As measured, AlPt (P213) has a formation enthalpy of -199.9 kJ/mol (quoted from the de Boer and Pretorius compilations). Within r2SCAN meta-GGA, B20 AlPt in P2_13, No. 198 (remark: doubtful: it includes the strain energy of another functional's geometry) is found to have an energy of formation of -1.1 eV/atom.

Within r2SCAN meta-GGA, the tungsten titanium nitride WTiN in Pmn2_1, No. 31 is found to have an energy of formation of -0.9 eV/atom.

H-phase AlTi2N was studied in MACE-MPA-0 (machine-learned potential), where its energy of formation equals -1.2 eV/atom.

Within DFT (PBEsol), InSbNAs in P3m1, No. 156 is found to have an energy of formation of 0.3 eV/atom.

Within DFT (PBE), SbAuPdSn in P3m1, No. 156 is found to have an energy of formation of -0.2 eV/atom.

Within optB88-vdW, Nb3CN2 in I4/mmm, No. 139 (remark: doubtful: it includes the strain energy of another functional's geometry) is found to have an energy of formation of -1.0 eV/atom.

AgZn2 in I4/mcm was studied in DFT (PBEsol), where its energy of formation equals 0.1 eV/atom.

Within MACE-MPA-0 (machine-learned potential), the Rh-Ir-Al compound RhIrAl2 in P4/mmm, No. 123 is found to have an energy of formation of -1.0 eV/atom.